Simulation summary

According to GFN1-xTB (tight binding), ordered Hf<sub>0.25</sub>Zr<sub>0.75</sub>Se<sub>2</sub> (P-3m1, No. 164) ((0001) plane strained biaxially by +1%) (remark: doubtful: it relaxed to a cell whose proportions differ from the given one's by over 8%) has a volume of 25.0 Å3/atom.
According to PET-MAD-S 1.6 (machine-learned potential), AuInSSe (R3m, No. 160) has a volume of 21.2 Å3/atom.
According to GGA-PBEsol, Sr3GeS (P3m1) (+3% biaxial strain in the (0001) plane, other dimensions held) has a mean distance to the closest neighbouring atom of 3.063 Å, a shortest S–neighbor distance in the first coordination shell of 2.995 Å and a distance from S to its farthest first-shell neighbor of 3.022 Å.
According to GGA-PBEsol, TaZn<sub>2</sub> (Cmmm, No. 65) has a volume of 15.0 Å3/atom.
According to LDA, nichromite (Cr<sub>2</sub>NiO<sub>4</sub>) has a net spin moment of 0.57 μB/atom. In experiments on it, the saturation moment per atom is 0.0471 μB (spinel).
At the PW91 level, Ba<sub>2</sub>NbO<sub>6</sub>Ru (P4/mmm, No. 123) shows an electronic DOS in a window of about ±0.2 eV centered on the Fermi energy of 0.248 states/eV per atom, a spin polarization ratio near the Fermi energy of -42.06 % and a maximum local spin moment of 0.988 μ_B.
According to GGA-PBEsol, Ag<sub>7</sub>InSe<sub>4</sub> (C2/m, No. 12) has a lowest optical-branch frequency at the BZ center (negative for an imaginary mode) of -25.34 1/cm.
According to PET-MAD-S 1.6 (machine-learned potential), Ge<sub>2</sub>Pd<sub>6</sub>Si (P-6, No. 174) ((0001) plane strained biaxially by -3.6%) has an energy difference ΔE with respect to the unstrained lattice of 13.44 meV atom⁻¹ and a mean in-plane stress σ<sub>∥</sub> (positive = tensile) of -4.467 GPa.
According to rSCAN, FeAg (P4/mmm) has a theoretical bandgap energy of 0.00 eV.
According to r²SCAN, CN<sub>3</sub>Nb<sub>2</sub>Ta<sub>2</sub> (I4/mmm, No. 139) ((001) plane strained biaxially by +1.5%) has a volume of 11.1 Å3/atom.
At the PBE+D3(BJ) level, ordered In<sub>0.75</sub>Ga<sub>0.25</sub>Se (P3m1, No. 156) shows a theoretical minimum direct band gap of 0.319 eV.
At the HSE06@PBE level, CHf (P6<sub>3</sub>mc, No. 186) shows a theoretical bandgap energy of 1.28 eV.
According to GGA-PBE, AlTi (P-6m2, No. 187) ((11-20) plane strained biaxially by -1.6%) has an electronic DOS in a window of about ±0.2 eV centered on the Fermi energy of 1.266 states/eV per atom, an average v<sub>F</sub> of 2.923 10⁵ m/s, an energy difference ΔE with respect to the unstrained lattice of 2.496 meV atom⁻¹ and a mean in-plane stress σ<sub>∥</sub> (positive = tensile) of -1.453 GPa.
According to GFN1-xTB (tight binding), ordered Hf<sub>0.25</sub>Ti<sub>0.75</sub>O<sub>2</sub> (Cm, No. 8) ((100) plane strained biaxially by -1%) (remark: doubtful) has a m<sub>e</sub>* of 2.80 mₑ.
At the GFN1-xTB (tight binding) level, SnGe6Si (Cm) (-3% biaxial strain in the (001) plane) shows an electronic DOS in a window of about ±0.2 eV centered on the Fermi energy of 0.095 states/eV per atom, an energy difference ΔE with respect to the unstrained lattice of 15.45 meV atom⁻¹ and a mean in-plane stress σ<sub>∥</sub> (positive = tensile) of -3.377 GPa.
According to HSE06@PBE, AlAs<sub>2</sub>Ga<sub>2</sub>P (Cm, No. 8) ((001) plane strained biaxially by +2%) has a theoretical minimum direct band gap of 1.788 eV.
At the GGA-PBEsol level, TiTaCo8Cu2 (R3m) (-1% uniaxial strain along [0001]) shows an avg. transverse strain ε<sub>T</sub> of 0.304 %.
At the GGA-PBEsol level, GeO<sub>8</sub>Si<sub>2</sub>Ti (Immm, No. 71) ((100) plane strained biaxially by -2%) shows a m<sub>e</sub>* of 1.00 mₑ.
According to GGA-PBE, CrLaSb<sub>3</sub> (Pbcm, No. 57) has a lattice parameter along the a axis of 13.41 Å, a b lattice parameter of 6.268 Å and a c-axis length of 6.157 Å. When CrLaSb3 (Pbcm) is measured, a = 13.266, b = 6.188, c = 6.1 Å (orthorhombic Pbcm, on the paper's own axes).
At the PET-MAD-S 1.6 (machine-learned potential) level, AlGa<sub>2</sub>N<sub>3</sub> (P6<sub>3</sub>mc, No. 186) (sheared by +2.25% between the [0001] and [11-20] axes) shows an energy difference ΔE with respect to the unstrained lattice of 1.776 meV atom⁻¹ and a tangential stress of 2.264 GPa.
At the PET-OMAD-S (machine-learned potential) level, AgBS2 (R3m) (remark: without LO-TO splitting) shows a highest-frequency Γ mode without LO–TO splitting of 872 1/cm.
At the PBE+D3(BJ) level, alpha-TiNBr (Pmmn) shows a lattice parameter along the a axis of 3.347 Å, a b lattice parameter of 3.925 Å, a c-axis length of 8.265 Å, a density of 4.336 g cm⁻³, a mean distance to the closest neighbouring atom of 2.199 Å and a shortest Ti–neighbor distance in the first coordination shell of 2.000 Å. Experimentally, TiNBr (Pmmn) has a = 3.927, b = 3.349, c = 8.332 Å (on the paper's own axes).
At the SCAN level, HfLi<sub>8</sub>O<sub>6</sub> (R-3, No. 148) (remark: doubtful) shows a m<sub>e</sub>* of 1.54 mₑ.
At the MACE-MPA-0+D3(BJ) (machine-learned potential) level, ordered Cd<sub>0.5</sub>Hg<sub>0.5</sub>S<sub>0.5</sub>Te<sub>0.25</sub>Se<sub>0.25</sub> (Pm, No. 6) (uniaxially strained by +1.6% along [001]) shows an energy difference ΔE with respect to the unstrained lattice of 0.747 meV atom⁻¹ and a uniaxial tensile stress (negative in compression) of 0.525 GPa.